[DFT-PBE] magnesium tungstate (F-43m): volumetric mass density = 2.81 g/cm³, cohesive energy = 6.17 eV atom⁻¹ [observed: MgWO4 (P2/c): density 6.89 g/cm³]
[r²SCAN+rVV10] CsK2P (cesium potassium phosphide) (P63mc): mean atomic volume = 38 Å3/atom
[DFT-r2SCAN] Ti2Fe3P (titanium iron phosphide) (P63/mmc): volumetric mass density = 6.43 g/cm³, formation energy with respect to competing phases = 55 meV per atom, cohesive energy = 5.01 eV atom⁻¹, density of states at the Fermi energy = 0.48 per eV per atom
[DFT-r2SCAN] CeOs3B2 (cerium osmium boride) (P6/mmm): shear modulus G = 133 GPa, modulus of elasticity = 343 GPa
[DFT-r2SCAN] Na3CoFeO4 (C2): theoretical direct band gap = 1.36 eV
[r²SCAN+rVV10] CrSI (Pmmn): E_form = -0.9 eV atom⁻¹
[DFT-r2SCAN] C15 TiFe2 (Fd-3m): mean atomic volume = 13 Å3/atom [observed: TiFe2 (P63/mmc): volume 12.89 Å³/atom (diffraction)]
[DFT-r2SCAN] CsAu2TaSe4 (cesium gold tantalum selenide) (P2): mean atomic volume = 34 Å3/atom